Simulation summary

* VH (No. 225), keeping the NiH lattice: DFT (PBEsol) (remark: without LO-TO splitting) highest phonon wavenumber at q = 0 (without LO–TO splitting) 1371 1/cm
* Pb$_{2}$HfSnO$_{6}$ (No. 107): DFT (PBEsol) (remark: without LO-TO splitting) highest phonon wavenumber at q = 0 (without LO–TO splitting) 801 1/cm
* MgHgSe$_{2}$ (No. 160): DFT (PBEsol) (remark: without LO-TO splitting) highest phonon wavenumber at q = 0 (without LO–TO splitting) 270 1/cm
* TaSe$_{2}$, sheet, uniaxial strain of +1% in the sheet plane, transverse to the shortest primitive vector: DFT (PBEsol) (remark: without LO-TO splitting) highest phonon wavenumber at q = 0 (without LO–TO splitting) 258 1/cm
* trigonal Sc<sub>2</sub>BiLaO<sub>6</sub> (No. 164): DFT (PBE) (remark: without LO-TO splitting) highest phonon wavenumber at q = 0 (without LO–TO splitting) 646 1/cm
* BaSnO$_{2}$ (No. 160): SevenNet-0 (machine-learned potential) (remark: without LO-TO splitting) highest phonon wavenumber at q = 0 (without LO–TO splitting) 441 1/cm
* WMoSe$_{4}$ (No. 187), +2.4% biaxial strain parallel to (0001): PBE+D3(BJ) (remark: without LO-TO splitting) highest phonon wavenumber at q = 0 (without LO–TO splitting) 341 1/cm
* fluorite-type PtIn$_{2}$, at a pressure of 3 GPa: DFT (PBEsol) (remark: without LO-TO splitting) highest phonon wavenumber at q = 0 (without LO–TO splitting) 149 1/cm
* Ru$_{2}$FeV (No. 225): DFT (PBEsol) (remark: without LO-TO splitting) highest phonon wavenumber at q = 0 (without LO–TO splitting) 232 1/cm
* B1 ScN: DFT (PBEsol) (remark: without LO-TO splitting) highest phonon wavenumber at q = 0 (without LO–TO splitting) 306 1/cm [measured: ScN (Fm-3m): highest zone-centre phonon = 340.7 cm⁻¹ (film, spectroscopic ellipsometry)]
* hexagonal Sn<sub>2</sub>AgAsBr<sub>2</sub> (No. 187): DFT (PBEsol) (remark: without LO-TO splitting) highest phonon wavenumber at q = 0 (without LO–TO splitting) 162 1/cm
* AlN (P63/mmc), +1.5% uniaxial strain along [11-20]: DFT (PBEsol) (remark: without LO-TO splitting) highest phonon wavenumber at q = 0 (without LO–TO splitting) 782 1/cm [measured: AlN (F-43m): highest zone-centre phonon = 646 cm⁻¹ (film, infrared spectroscopic ellipsometry)]